- Br1 Li10 N3 in P6̄m2, hexagonal: DFT (r2SCAN) formation energy per atom -0.64 eV/atom
- Ag1 Bi2 In1 S5 in Cmc2₁, orthorhombic: HSE06 + spin-orbit coupling σ_aa/τ at zero doping and T = 900 K 0.0014 ×10¹⁸ per Ω m s, undoped conductivity σ along lattice vector b divided by scattering time τ at 900 K 0.00013 ×10¹⁸ per Ω m s, intrinsic c-axis conductivity normalised by the relaxation time τ at 900 K 0.00020 ×10¹⁸ per Ω m s
- K2 O9 Si4 in P6₃/m, hexagonal: DFT (r2SCAN) average volume per atom 12.0 A^3/atom; vs lab value: volume = 12.00 Å³/atom (diffraction)
- Ag1 Al5 Se8 in P4̄2m, tetragonal: hybrid DFT (HSE06) clamped-ion dielectric permittivity ε(∞) 5.51, optical index n 2.35, n_max − n_min 0.003, normal-incidence reflectivity from ε_∞ 0.162, electronic polarizability α_e 49.1 Å³ per formula unit
- Ba1 O2 Pd1 in Cmcm, orthorhombic, temperature: 300 K: DFT (r2SCAN) phonon frequency at 50% of cumulative κ_lat (grain size 100 nm) 88 1/cm, phonon frequency at 90% of cumulative κ_lat (grain size 100 nm) 227 1/cm
- Al1 Ga1 In2 Te4 in C2, monoclinic: r2SCAN+rVV10 and r2SCAN Fröhlich α (electrons) 0.584, binding energy of the electron polaron 8.2 meV, polaronic electron mass 0.33 mₑ, effective LO phonon energy ħω_LO 14 meV
- Ti1 W1 in Amm2, orthorhombic: DFT (r2SCAN) phonon cutoff frequency 297 1/cm, arithmetic mean of the phonon frequencies 175 1/cm, Debye temperature from the first moment of the phonon density of states 336 K, largest phonon DOS gap 0 1/cm, zero-point energy correction 32.5 meV/atom, constant-volume specific heat (Cv, 298 K) 0.202 J/g·K
- spessartine (Mn₃Al₂Si₃O₁₂): r2SCAN+U Mn phonon band center 172 1/cm, Al phonon band center 422 1/cm, Si phonon band center 586 1/cm, O phonon band center 512 1/cm
- strontianite (SrCO3) in Pnma: DFT (r2SCAN) constant-volume specific heat (Cv, 298 K) 0.550 J/g·K
- Cu1 La1 O2 in P6₃/mmc, hexagonal: DFT (r2SCAN) vib. free energy (50 K) 49 meV/atom, vib. free energy (100 K) 46 meV/atom, vib. free energy (200 K) 31 meV/atom, vib. free energy (298 K) 6 meV/atom, vib. free energy (600 K) -107 meV/atom, vib. free energy (1000 K) -315 meV/atom
- As1 Ba2 Ca2 O1 Sb1 in I4mm, tetragonal: r2SCAN+rVV10 and r2SCAN most intense Raman peak 116 1/cm, percentage contribution of the strongest mode to the total integrated Raman intensity 51, Raman efficiency (strongest line) 1300 ×10⁻⁹ per cm per sr, differential Raman cross section per unit volume summed over all lines 2600 ×10⁻⁹ per cm per sr, average high-frequency dielectric constant ε_∞ 7.78
- cubic PbTiO₃ in Pm3̄m, cubic: DFT (r2SCAN) average volume per atom 12.2 A^3/atom; vs lab value: PbTiO3 (P4mm): volume = 12.62 Å³/atom (298 K, diffraction)